DFT results

When Nb₃In (Pm-3n, No. 223) is calculated with DFT (PBEsol), the V/N is 18.2 A^3/atom. Experimentally, it has a volume of 18.64 Å³/atom (diffraction). When Ge3C (R3m) (-2.25% uniaxial strain along [11-20]) is calculated with GFN1-xTB (tight binding), the V/N is 18.6 A^3/atom. We ran CHGNet 0.3.0 (machine-learned potential) on CsSrH₂F (P4/mmm, No. 123) (+2% (001) biaxial strain) and found that its V/N is 24.1 A^3/atom. We ran MS1 on Ba₃Tl₂O₆ (I4/mmm, No. 139) and found that its V/N is 18.7 A^3/atom. We ran SevenNet-0 (machine-learned potential) on Nb₂IrZn (P4/mmm, No. 123) (remark: doubtful: it relaxed to a cell whose proportions differ from the given one's by over 8%) and found that its V/N is 16.5 A^3/atom. When CaMgSeS (Amm2, No. 38) (uniaxial strain ε = -3.6% along [010]) is calculated with MACE-MPA-0 (machine-learned potential), the V/N is 24.0 A^3/atom. When PdPtF₆ (R-3, No. 148) is calculated with DFT (PBEsol), the V/N is 13.4 A^3/atom. When it is measured, the volume is 13.11 Å³/atom (diffraction). When ZnScSe₂ (R-3m, No. 166) is calculated with DFT-LDA, the V/N is 19.0 A^3/atom. We ran HISS on AlIn₂As₃ (P6₃22, No. 182) and found that its V/N is 21.2 A^3/atom. When Ba₂SrRe₂O₈ (R-3m, No. 166) is calculated with DFT (PBEsol) (remark: not the ground state), the V/N is 16.3 A^3/atom. We ran HSE06 hybrid DFT on Pt₂Si (I4/mmm, No. 139) (+1.2% (100) biaxial strain) and found that its V/N is 15.5 A^3/atom. In the lab, unstrained Pt2Si (I4/mmm) shows a volume of 15.49 Å³/atom (diffraction). We ran HSE06 hybrid DFT on MgCd₃S₂Se₂ (R3m, No. 160) and found that its V/N is 21.0 A^3/atom. We ran r2SCAN meta-GGA on NaSrCaInBr6 (R3) and found that its V/N is 35.0 A^3/atom. We ran vdW-DF-cx on Rb₄AuBr₃ (Cmmm, No. 65) and found that its V/N is 41.0 A^3/atom. We ran PET-OMat-S+D3(BJ) (machine-learned potential) on Cs₃RbAg₂Bi₂ (Pm, No. 6) and found that its V/N is 42.0 A^3/atom. When Si₂Se₃S (P2₁, No. 4) is calculated with SCAN+rVV10, the V/N is 25.7 A^3/atom. When C₃H₁₂GaN (R3m, No. 160) is calculated with vdW-DF2, the V/N is 9.7 A^3/atom. In experiments on it, the volume is 9.78 Å³/atom (150 K, diffraction). When rock-salt SrS (Fm-3m, No. 225) is calculated with DFT (PBEsol), the V/N is 26.6 A^3/atom. In the lab, it shows a volume of 27.26 Å³/atom (diffraction). We ran r2SCAN+rVV10 on Hf₄Pt₃NiGe₄ (R3m, No. 160) and found that its V/N is 18.4 A^3/atom. We ran PET-MAD-S 1.6+D3(BJ) (machine-learned potential) on layered LiCoO2 (R-3m) and found that its V/N is 7.9 A^3/atom. Experiment gives LiCoO2 (R-3m) a volume of 8.06 Å³/atom (diffraction). When KBC (P6₃/mmc, No. 194) is calculated with HSEsol, the V/N is 11.2 A^3/atom. We ran DFT (PBEsol) on RuRh₂Pd (P4/mmm, No. 123) and found that its V/N is 13.7 A^3/atom. We ran LAK on Sr2SiO4 (I4/mmm) and found that its V/N is 12.3 A^3/atom. When Sr2Ir2AlSi (P4mm) (-4.5% biaxial strain in the (001) plane) is calculated with DFT-LDA, the V/N is 21.8 A^3/atom. When TaAgPtZn (I-4m2, No. 119) is calculated with DFT (PBEsol), the V/N is 15.6 A^3/atom. We ran DFT-LDA on Y₂CuGa (Fm-3m, No. 225) and found that its V/N is 20.5 A^3/atom. We ran r2SCANh on MgCd₄Te₅ (I-4m2, No. 119) and found that its V/N is 34.8 A^3/atom. We ran PET-MAD-S 1.6 (machine-learned potential) on PdSbSe (Pmn21) and found that its V/N is 22.6 A^3/atom. In experiments on PdSbSe (P213), the volume is 21.02 Å³/atom (diffraction). We ran Tersoff (force field) on GeSi₂ (P-3m1, No. 164) (-3% (0001) biaxial strain) and found that its V/N is 19.9 A^3/atom. We ran r2SCAN meta-GGA on HfAu₄Ga (Cmmm, No. 65) and found that its V/N is 17.7 A^3/atom. When Ba₂CuO₃ (Immm, No. 71) (-1.5% (001) biaxial strain) is calculated with r2SCAN meta-GGA, the V/N is 16.7 A^3/atom. When Hf2PdNi3Al2 (P-4m2) is calculated with r2SCAN meta-GGA, the V/N is 14.5 A^3/atom.